Q: What does LDA give for CrGe2S3 (space group Immm) (+2.4% uniaxial strain along [001])?
A: The average DOS within approximately ±0.2 eV of the Fermi level is 0.264 states/eV per atom, the degree of spin polarisation around EF is 98.22 % and the maximum atom-resolved spin moment is 3.904 μ_B.

Q: What does LDA give for SiCO4 (space group P21) (+0.8% biaxial strain in the (010) plane)?
A: The ΔE vs. the undeformed cell is 0.750 meV atom⁻¹ and the mean in-plane normal stress in the tension-positive convention is 1.552 GPa.

Q: What does PBE give for Ti2Si3C5 (space group P3m1) (+1% uniaxial strain along [0001]) (remark: doubtful)?
A: The direction-averaged hole mass mh (harmonic mean) is 0.846 m₀.

Task: estimate the r2SCAN result for B-Ta2O5 (space group C2/c).
Answer: calculated band-gap energy 3.61 eV
As measured, Ta2O5 (phase not stated) has a band gap of 3.9 eV.

Task: estimate the PBEsol result for ScHfFe4 (space group F-43m) (+1.5% biaxial strain in the (110) plane).
Answer: volume per atom 13.7 Å³ per atom

Task: estimate the GFN1-xTB (tight binding) result for titanium diselenide (TiSe2) (space group P42/nmc) (at 2 GPa) (remark: doubtful).
Answer: average DOS within approximately ±0.2 eV of the Fermi level 1.957 states/eV per atom

Task: estimate the PBEsol result for PtNi3Al4 (space group P4/mmm) (-4.5% uniaxial strain along [110], other dimensions held).
Answer: mean distance to the closest neighbouring atom 2.429 Å, shortest Al–X distance (X in the first shell) 2.407 Å and longest Al–neighbour distance in the first coordination sphere 2.830 Å

Q: What does HSE03 give for layered lithium nickelate (space group R-3m)?
A: The calculated band-gap energy is 0.00 eV.
When LiNiO2 (R-3m) is measured, the band gap is 0.4 eV (powder).

Q: What does HSEsol give for ScInGa2O6 (space group R3) (+1.5% biaxial strain in the (0001) plane)?
A: The calculated band-gap energy is 3.89 eV.

Q: What does LDA give for Ba2LaFe3O9 (space group P-3m1)?
A: The volume per atom is 11.2 Å³ per atom.

Task: estimate the HSE06 result for ordered In0.75Sc0.25N (space group P3m1).
Answer: calculated minimum direct band gap 1.384 eV

Task: estimate the HSE06 result for Sc2LuAlO6 (space group R3) (on the lattice of Sc2BiAlO6).
Answer: calculated band-gap energy 6.15 eV

Task: estimate the PBE result for Cs2AuTlI6 (space group P4/mmm).
Answer: enthalpy of formation -0.87 eV atom⁻¹

Task: estimate the PBE result for AgIn2Bi (space group P4/mmm).
Answer: volume per atom 26.4 Å³ per atom

Q: What does r2SCAN give for indium(III) fluoride (InF3) (space group R-3c) (at 15 GPa)?
A: The unit-cell edge length a is 4.772 Å, the unit cell dimension c is 14.27 Å, the calculated density is 6.080 g/cc, the mean distance to the closest neighbouring atom is 2.039 Å, the shortest F–X distance (X in the first shell) is 2.039 Å and the longest F–neighbour distance in the first coordination sphere is 2.039 Å.
Measurements on InF3 (R-3c) at ambient pressure find a = 5.41, c = 14.377 Å (diffraction). Measurements on InF3 (hexagonal, R-3c) at ambient pressure find a density of 4.39 g/cm³ (298 K).

Task: estimate the PBE result for magnesium fluoride (MgF2) (space group Imma) (started as Imma).
Answer: volume per atom 18.8 Å³ per atom
Experimentally, MgF2 (P42/mnm) has a volume of 10.87 Å³/atom (diffraction).